Q: What does LDA give for Ni₆InSi (space group P4/mmm)?
A: The E_form is -0.31 eV/atom.

Task: estimate the r²SCAN result for Mn4FeGe (space group C2/m) (remark: 45% if the elements aren't told apart).
Answer: surface area fraction of the dominant form on the equilibrium crystal shape 24 %

Task: estimate the the RPA on formation and cohesion (on r2SCAN's orbitals) result for FeCoGe4 (space group I422) (remark: from ferromagnetic hcp Co).
Answer: formation energy E_f at the RPA level 0.06 eV/atom

Task: estimate the r²SCAN result for GdPd (space group Pm-3m).
Answer: V/N 21.9 Å³ per atom
Experiment gives GdPd (Cmcm) a volume of 22.41 Å³/atom (diffraction).

Task: estimate the r2SCAN+rVV10 result for a neutral Cd vacancy (V_Cd) in ordered CdTe₀.₂₅Se₀.₇₅ (space group Pmm2) (Cd-rich).
Answer: E_f 2.81 eV

Task: estimate the r2SCAN+rVV10 result for Ca3GaN3 (space group P63/m).
Answer: mass per unit volume 3.47 g/cm^3, signed distance to the hull of all other phases (positive above) -5 meV per atom and cohesive energy per atom 4.45 eV/atom

Task: estimate the r²SCAN result for the (041) surface of Li4PdSn (space group Cmcm) (remark: perhaps lowered by a distortion).
Answer: specific surface energy 0.73 J/m2

Q: What does r²SCAN give for Au₈SbO₄(AsO₄)₇ (space group C2)?
A: The theoretical bandgap energy is 2.27 eV.